Simulation summary

Within DFT-PBEsol, B4 MgO (+0.8% uniaxial deformation along [0001]) is found to have a mean transverse strain of -0.261 %.
tetragonal ordered Hf0.5Zr0.5N in P4/mmm, #123 was studied in DFT-PBE, where its elastic Debye temperature equals 562.3 K.
Within DFT-PBEsol, monoclinic ordered AlP0.5As0.5 in Cc, #9 is found to have a shortest distance from Al to another atom of 2.372 Å.
Within DFT-PBE, rhombohedral ordered GeSe0.5Te0.5 in R-3m, #166 is found to have an elastic constant C33 of 90.96 GPa, an elastic constant C44 of 59.43 GPa, a Poisson's ratio (Hill average) of 0.185, a longitudinal speed of sound in a polycrystal of 4.329 km/s, a transverse speed of sound in a polycrystal of 2.691 km/s and an elastic Debye temperature of 303.2 K.
AuLi5Cl6 in R3 (+1.2% uniaxial strain along [0001]) was studied in DFT-PBE, where its lattice constant a equals 6.806 Å, its lattice constant c equals 19.68 Å, its density equals 2.803 g/cm³, its mean distance to the nearest neighbour equals 2.395 Å, its shortest distance from Cl to its first shell of neighbours equals 2.380 Å and its longest distance from Cl to its first shell of neighbours equals 2.642 Å.
wurtzite AlSb in P63mc was studied in MS2, where its volume equals 29.3 Å³/atom. Measurements on AlSb (F-43m) find a volume of 28.86 Å³/atom (diffraction).
hexagonal Gd2Rh9B4C2 in P6/mmm, #191 was studied in PBE+U, where its largest spin moment on one atom equals 6.900 μB.
orthorhombic V3B4 in Immm, #71 (-0.8% isotropic strain within the (001) plane) was studied in DFT (LDA), where its density of states within about 0.2 eV of the Fermi level equals 0.382 states/eV per atom, its energy relative to the unstrained cell equals 2.326 meV/atom and its mean in-plane stress, positive in tension equals -6.005 GPa.
SiGe in P-6m2 (-0.5% biaxial strain in the (10-10) plane) was studied in Tersoff (force field), where its energy relative to the unstrained cell equals 0.626 meV/atom and its mean in-plane stress, positive in tension equals -0.949 GPa.
Within PBE+D3(BJ), trigonal ordered GaTe0.5Se0.5 in P3m1, #156 (-0.8% isotropic strain within the (0001) plane) (remark: without LO-TO splitting) is found to have a highest zone-center phonon of 297 cm-1.
orthorhombic ordered Si0.25Ge0.75O2 in Immm, #71 was studied in DFT (LDA), where its calculated band gap equals 2.08 eV.
C54 TiGe2 in Fddd (-1.5% biaxial strain in the (001) plane) was studied in DFT (r2SCAN), where its volume equals 15.5 Å³/atom. Experiment gives unstrained TiGe2 (Fddd) a volume of 15.97 Å³/atom (diffraction).
cubic LaNbO3 in Pm-3m, #221 was studied in DFT-PBEsol, where its bulk modulus equals 203 GPa.
Within PET-OMAD-S (machine-learned potential), In2Al2AsSb3 in Pmm2 (-0.8% biaxial strain in the (100) plane) is found to have an energy relative to the unstrained cell of 1.193 meV/atom and a mean in-plane stress, positive in tension of -0.791 GPa.
tetragonal ordered HfSiSe0.5S0.5 in P4mm, #99 (+1.5% uniaxial deformation along [001]) was studied in SCAN, where its volume equals 17.4 Å³/atom.
Within DFT-PBEsol, monoclinic HfGeSi2O8 in Pm, #6 (+3% isotropic strain within the (010) plane) is found to have an electron effective mass of 0.54 m_e.
orthorhombic W2MoSi6 in C222, #21 (+0.5% isotropic strain within the (001) plane) was studied in DFT-PBEsol, where its longest distance from W to its first shell of neighbours equals 2.674 Å and its strain normal to the (001) plane equals -0.317 %.
Within DFT (r2SCAN), tetragonal Ba2TiSnO6 in P4/mmm, #123 (+1.6% isotropic strain within the (001) plane) is found to have a lattice constant a of 5.836 Å, a lattice constant c of 4.036 Å, a density of 6.490 g/cm³, a mean distance to the nearest neighbour of 2.189 Å, a shortest distance from Ba to its first shell of neighbours of 2.887 Å and a longest distance from Ba to its first shell of neighbours of 2.918 Å.
orthorhombic ordered In0.5Ga0.5P0.5Sb0.5 in Pmm2, #25 (-2.4% isotropic strain within the (001) plane) was studied in DFT (LDA), where its energy relative to the unstrained cell equals 8.935 meV/atom and its mean in-plane stress, positive in tension equals -2.353 GPa.
SnSiS2Se2 in P2/m was studied in PBE+D3(BJ), where its lowest optical phonon at the zone centre (negative if imaginary) equals 94.60 cm⁻¹.
Pd4SiGe3 in Pm was studied in PET-OMat-S (machine-learned potential), where its lowest optical phonon at the zone centre (negative if imaginary) equals 83.90 cm⁻¹.
Within DFT (r2SCAN), B1 PbS is found to have a volume of 26.6 Å³/atom. As measured, it has a volume of 25.98 Å³/atom (200 K, diffraction).
monoclinic ordered Rb0.5K3.5MnO3 in C2/m, #12 was studied in PBE+U, where its volume equals 23.3 Å³/atom.
A nanosheet of ordered In0.5Ga0.5S (both in-plane lattice constants changed by -3%) was studied in HSE06@PBE, where its calculated band gap equals 3.13 eV.
trigonal ordered In0.25Ga0.75Te0.5Se0.5 in P3m1, #156 was studied in PBE+D4, where its hole mass (harmonic mean over directions) equals 0.144 m_e.
Within DFT-PBEsol, cubic ordered SrHf0.5Zr0.5O3 in Fm-3m, #225 is found to have an electron effective mass of 0.48 m_e.
Within DFT-PBEsol, orthorhombic Tl2Li2SnS4 in Ibam, #72 (remark: doubtful) is found to have a hole mass (harmonic mean over directions) of 1.141 m_e.
Within rigid-ion Morse (force field), rhombohedral MgScAlO4 in R3m, #160 (-0.8% uniaxial deformation along [11-20]) is found to have a volume of 10.7 Å³/atom.
Within DFT-PBE, tetragonal BaCuGaP2 in I-4m2, #119 ([100]–[001] shear strain: +2.25%) (remark: doubtful) is found to have a density of states within about 0.2 eV of the Fermi level of 0.092 states/eV per atom.
monoclinic AlPS2Te2 in C2, #5 was studied in DFT (LDA), where its calculated band gap equals 0.36 eV.
Within DFT-PBEsol, rhombohedral ordered Ga0.5Al0.5P0.5As0.5 in R3m, #160 (-1% isotropic strain within the (11-20) plane) is found to have a volume of 21.2 Å³/atom.
Within rev-vdW-DF2, CdCl2-type NiCl2 is found to have a magnetic moment of 0.67 μB/atom.